C3H4BN2Cl3 (P-1): theory against experiment

Volume: measured: 13.41 Å³/atom (173 K, diffraction) | calculated: r2SCAN+rVV10 13.04 Å³/atom